Simulation summary

compound, symmetry, case, functional, remark, result, experiment
ZrMoS₄, "P6̄m2, No. 187", -1.6% biaxial strain in the (0001) plane, PBE+D3(BJ), doubtful, density of states within about 0.2 eV of the Fermi level 0.153 states/eV per atom, -
vacancy-ordered double perovskite Cs2PtCl6, Fm-3m, -, HSE06, -, computed band gap 3.43 eV, optical gap 2.16 eV (powder)
Zn₂GeSiN₄, "Pc, No. 7", "-1.5% uniaxial strain along [001], other dimensions held", LDA, -, computed band gap 2.71 eV, -
pyrite-type magnesium ditelluride, -, +1.5% biaxial strain in the (111) plane, PBE, without LO-TO splitting, highest zone-center phonon frequency 205 cm-1, -